DFT results

AuSbTe2 (R3m) (-1.5% biaxial strain in the (0001) plane) was studied in DFT (PBE), where its out-of-plane strain normal to (0001) equals 2.162 %.
orthorhombic TaW<sub>2</sub> (Fmmm, No. 69) (uniaxial strain ∥ [100]: +2%) was studied in EAM (force field), where its ΔE vs. the undeformed cell equals 5.595 meV per atom and its uniaxial stress (tension positive) equals 5.379 GPa.
trigonal Si<sub>2</sub>CGe (P3m1, No. 156) was studied in DFT (PBEsol), where its density of states within about 0.2 eV of the Fermi energy equals 0.200 states/eV per atom.
A 2D slab of HfNbSeSTe<sub>2</sub> was studied in DFT (PBEsol) (remark: doubtful), where its density of states within about 0.2 eV of the Fermi energy equals 0.645 states/eV per atom.
Within DFT (PBEsol), CaHgOS (P63mc) (+1.6% biaxial strain in the (0001) plane) is found to have a lowest optical phonon frequency at Γ (imaginary shown as negative) of 22.62 cm⁻¹.
ZnO (pressure: 10 GPa) was studied in DFT (PBE) (remark: doubtful), where its ε(0) equals 9.5. In the lab, ZnO (P63mc) at ambient pressure shows a static permittivity of 8.8 (298 K).
Ag2GaSn (P-6m2) was studied in DFT (PBE), where its average volume per atom equals 20.5 Å3/atom.
Within Tersoff (force field), low quartz (SiO<sub>2</sub>) ((0001) plane strained biaxially by -1%) is found to have an average volume per atom of 13.6 Å3/atom. As measured, unstrained SiO2 (P3221) has a volume of 12.56 Å³/atom (diffraction).
Within DFT (PBE), tetragonal LiLaAg<sub>2</sub> (P4/mmm, No. 123) (uniaxial strain ∥ [110]: -0.8%) is found to have an average volume per atom of 23.8 Å3/atom.
Within DFT (PBEsol), hexagonal W<sub>2</sub>CO (P-6m2, No. 187) (pressure: 15 GPa) is found to have a calculated energy band gap of 0.00 eV.
orthorhombic ZnSiO<sub>3</sub> (Ibam, No. 72) was studied in DFT (PBE), where its average volume per atom equals 14.4 Å3/atom. Measurements on ZnSiO3 (C2/c) find a volume of 11.05 Å³/atom (diffraction).
α-CuInSe<sub>2</sub> (uniaxial strain ∥ [001]: -1%) was studied in DFT (PBEsol), where its ΔE vs. the undeformed cell equals 0.289 meV per atom and its uniaxial stress (tension positive) equals -0.364 GPa.